When AgAl3 (C2/m) is calculated with PBE+D3(BJ), the mean atomic volume is 16.1 A^3/atom.

When Te incorporated on the S sublattice in HfSnSSe3 (P3m1) (1 in 4) is calculated with LDA (remark: doubtful: it includes the strain energy of another functional's geometry), the energy of substitution is 0.91 eV.

When neutral antisite S on the Te sublattice in Al4TeSeS2 (P3m1) (72-atom cell, from the pure elements) is calculated with LDA (remark: doubtful: it includes the strain energy of another functional's geometry), the formation energy is -1.90 eV.

When TiSi (Cmmm) is calculated with LDA, the density of states N(E) averaged over approximately EF ± 0.4 eV is 0.579 states/eV per atom.

We ran GGA-PBE on the (11-20) surface of Ga5Sb4Bi (R3m) (4.4 Å film) and found that its IP is 4.73 eV.

When a neutral missing Se atom in MoOSe (P2_13) (24-atom cell, from the pure elements) is calculated with r2SCAN+rVV10 (remark: doubtful: it includes the strain energy of another functional's geometry), the formation energy is 1.67 eV.

When Ti2GeSiO8 (C2) is calculated with GGA-PBEsol, the mean atomic volume is 20.5 A^3/atom.

We ran GGA-PBE on a (010)-oriented PtNiSi2 surface (Pmc2_1) (11.7 Å film) and found that its surface energy is 1.96 J m-2.

When a (110)-oriented Fe4Co surface (I4/m) (4.5 Å film) is calculated with GGA-PBE, the total magnetic moment per atom is 2.64 μB/atom.

When Ti3W (Fm-3m) is calculated with GGA-PBEsol, the mean atomic volume is 15.9 A^3/atom.

When Y3LuO6 (Cm) is calculated with GGA-PBEsol, the longitudinal wave speed cL in a polycrystal is 5.653 km s⁻¹, the transverse sound velocity vt of the polycrystalline aggregate is 2.669 km s⁻¹ and the Debye temperature (elastic) is 379.7 K.

Measurements on Bi2Te3 (rhombohedral tetradymite, R-3m) find a band gap of 0.14 eV (film, 10 layers, 300 K, ARPES). We ran HSE06@PBE on an atomically thin sheet of Bi2Te3 (R-3m) (3 layers) and found that its calculated band gap is 0.72 eV.